Computed values

CdNb2O6 in Pbcn
functional: r2SCAN
net magnetic moment: 0.0 μB per atom

sulvanite-type copper niobium selenide
functional: r2SCAN
density: 5.48 g/cm³
cohesive energy: 4.14 eV/atom

NaFeO2 in P63mc
functional: r2SCAN+U
largest atomic moment: 4.02 μB
magnetisation: 0.00 T
lead of parallel spins over the best other order: -1 meV per magnetic atom
expt.: NaFeO2 (R-3m): saturation moment per atom 1.25 μB (in a saturating field, pulsed-field magnetization to 25 T); NaFeO2 (β, Pna21): ordered moment 4.2 μB (for Fe, 290 K)

NiVP in P4/nmm
functional: r2SCAN
shear modulus: 99 GPa
Young's modulus: 258 GPa

MnNbI4 in P-3m1
functional: r2SCAN+U+rVV10, by a search for non-collinear orders
net moment with spins free to turn: 4.98 μB per formula unit

Ca2LaNbO6 in P21
functional: r2SCAN
net magnetic moment: 0.0 μB per atom

Cs₂FeO₅P in Pmn2₁
functional: r2SCAN+U
formation energy: -2.3 eV per atom

BaRuPdSb2 in P4/nmm
functional: r2SCAN
density: 7.94 g/cm³
cohesive energy: 4.17 eV/atom
states at Fermi level: 0.505 per eV per atom